Crystal & Space group & Case & Functional & Remark & Result & experiment \\
\hline
Ge$_{3}$Si & R$\bar{3}$m & +1.5% [11$\bar{2}$0]/[1$\bar{1}$00] shear strain & GFN1-xTB (tight binding) & - & strain energy 0.644 meV atom⁻¹; shearing stress 0.587 GPa & - \\
zirconium(IV) silicate & F$\bar{4}$3m & under biaxial strain of -1.5% in the (110) plane & SevenNet-0 (machine-learned potential) & without LO-TO splitting & highest phonon wavenumber at q = 0 (without LO–TO splitting) 1057 1/cm & unstrained ZrSiO4 (zircon, tetragonal, I41/amd): highest zone-centre phonon = 1008 cm⁻¹ (Raman spectroscopy) \\
intermetallic TlGaBi$_{2}$ & P4/mmm & under biaxial strain of -1% in the (001) plane & GGA-PBEsol & - & lattice parameter along the a axis 4.665 Å; lattice parameter c 5.051 Å; density ρ 10.46 g/cm3; mean nearest-neighbor separation 3.298 Å; shortest center-to-vertex distance in the Tl coordination polyhedron 3.298 Å; first-shell Tl bond distance (max.) 3.438 Å & - \\
barium aluminum hafnium oxide (BaAl$_{2}$HfO$_{6}$) & I$\bar{4}$2m & - & GGA-PBEsol & doubtful & ⟨d$_{NN}$⟩ (Hf site, 4-fold coordination) 2.094 Å & - \\
cadmium metastannate & R32 & under biaxial strain of +3% in the (0001) plane & r²SCAN & - & theoretical E$_{g}$ (direct) 1.192 eV & unstrained CdSnO3 (Pnma): band gap = 3.0 eV (powder) \\
Li$_{6}$NbAsO$_{8}$ & P2 & [010] axis strained by +3%, remaining dimensions unchanged & vdW-DF-C09 & - & strain energy 4.352 meV atom⁻¹; uniaxial normal stress (compression negative) 4.902 GPa & - \\
barium titanium tantalum oxide (Ba$_{2}$TiTaO$_{6}$) & P4/mmm & pressure: 12 GPa & PET-OMat-S (machine-learned potential) & - & cell volume per atom 13 Å³ per atom & - \\
In$_{2}$NP & R3m & - & PET-OMat-S (machine-learned potential) & - & cell volume per atom 21 Å³ per atom & - \\